Calculations on NiSi2 (Fm-3m) (+2.25% biaxial strain in the (110) plane) with MACE-MPA-0 (machine-learned potential) yield an energy difference ΔE with respect to the unstrained lattice of 8.554 meV atom⁻¹ and an average in-plane stress (tensile positive) of 4.345 GPa.

Calculations on MgCdSi2P4 (No. 82) with DFT (r2SCAN) yield an enthalpy of formation of -0.41 eV per atom.

With PET-OMat-S (machine-learned potential), we obtain for Fe6SbSi (No. 123) a second-order elastic constant C44 of 118.6 GPa, a ν_VRH of 0.315, a longitudinal sound velocity v_l (polycrystalline) of 5.765 km/s, a transverse elastic wave velocity in the polycrystal of 2.995 km/s and a Debye characteristic temperature from elastic data of 434.9 K.

With DFT (LDA), we obtain for LiNi4Sb (No. 216) an atomic volume of 12.2 Å^3/atom.

With DFT (r2SCAN), we obtain for Mg2Sc2Cu (No. 139) (-1% [100] uniaxial strain) a ρ_calc of 3.254 g/cm³, an average distance from each atom to its closest neighbor of 2.905 angstrom, a distance from magnesium to the closest atom in its first coordination shell of 3.089 angstrom and a longest Mg–X distance (X = first-shell neighbor) of 3.273 angstrom.

Calculations on Ca2In4Si3Ge (No. 8) with PET-MAD-S 1.6 (machine-learned potential) yield a G_H of 29.94 GPa, an aggregate Young's modulus Y (VRH) of 75.48 GPa, a highest zone-center phonon frequency of the computed cell of 299.7 cm⁻¹, an energy of mixing ΔE_mix (reference states: CaIn2Ge2 and CaIn2Si2, both in space group P-3m1) of -1.167 meV atom⁻¹, a ν_VRH of 0.261 and a longitudinal sound velocity v_l (polycrystalline) of 4.446 km/s.

Calculations on Cs2Sr2PBi (P4mm) with DFT (r2SCAN) yield a highest zone-center phonon frequency of the computed cell of 190.0 cm⁻¹.

Calculations on BeZn3Se2Te2 (No. 25) (P = 4.5 GPa) with PET-MAD-S 1.6 (machine-learned potential) yield an atomic volume of 22.4 Å^3/atom.

With PET-MAD-S 1.6 (machine-learned potential), we obtain for Pb5SSe2Te2 (No. 160) an enthalpy of formation of -0.61 eV per atom.

Calculations on K2PtS2 (No. 71) ((010) biaxial strain, ε = +1%) with DFT (r2SCAN) yield an energy difference ΔE with respect to the unstrained lattice of 1.488 meV atom⁻¹ and an average in-plane stress (tensile positive) of 0.978 GPa.

Calculations on AuInSb (P4/nmm) with DFT-PBEsol yield an enthalpy of formation of -0.10 eV per atom.

Calculations on TaNbF8 (No. 65) with DFT (LDA) yield a bulk modulus of 75 GPa.

With PBEsol+U, we obtain for MnSiO3 (R-3) (+1.6% biaxial strain in the (0001) plane) a net magnetic moment μ of 0.00 μ_B/atom.

With DFT (r2SCAN), we obtain for Ga5P2As2Sb (R3m) (at 1.5 GPa) a calculated lowest direct bandgap of 0.222 eV.

As measured, unstrained HfO2 (P21/c) has a volume of 11.53 Å³/atom (diffraction). With DFT-PBEsol, we obtain for polar orthorhombic hafnium oxide (No. 29) (+1% [100] uniaxial strain) an atomic volume of 11.1 Å^3/atom.

With hybrid DFT (HSE06), we obtain for NiAu3 (No. 123) ((001) biaxial strain, ε = -4.5%) a calculated VBM–CBM gap of 0.00 eV.

With hybrid DFT (HSE06), we obtain for Mg3AgCu2 (P-3m1) (remark: doubtful: it includes the strain energy of another functional's geometry) an enthalpy of formation of -0.13 eV per atom.

With WC, we obtain for BaCuAuF6 (No. 5) a net magnetic moment μ of 0.00 μ_B/atom.

With DFT (r2SCAN), we obtain for CoFeSb (No. 129) (remark: doubtful: two programs disagree under PBEsol) a maximum local spin moment of 2.934 μB.

With rVV10, we obtain for Ba2IrNi (No. 160) (remark: without LO-TO splitting) a highest phonon wavenumber at q = 0 (without LO–TO splitting) of 209 cm⁻¹.

Calculations on Li2Ga (No. 63) (+2% [010] uniaxial strain) with DFT-PBEsol yield an electronic DOS in a window of about ±0.2 eV centered on the Fermi energy of 0.243 states/eV per atom, an energy difference ΔE with respect to the unstrained lattice of 0.887 meV atom⁻¹ and an applied uniaxial stress (σ > 0 for tension) of 0.775 GPa.

With hybrid DFT (HSE06), we obtain for TeO2 (tellurium dioxide) (No. 43) ([100]–[010] shear strain: +4.5%) an average distance from each atom to its closest neighbor of 1.871 angstrom, a distance from tellurium to the closest atom in its first coordination shell of 1.864 angstrom and a longest Te–X distance (X = first-shell neighbor) of 2.140 angstrom.

With HISS, we obtain for ScRhFeCd (No. 216) a calculated VBM–CBM gap of 0.00 eV.

With DFT (r2SCAN), we obtain for In2AlP3 (No. 20) (remark: without LO-TO splitting) a highest phonon wavenumber at q = 0 (without LO–TO splitting) of 423 cm⁻¹.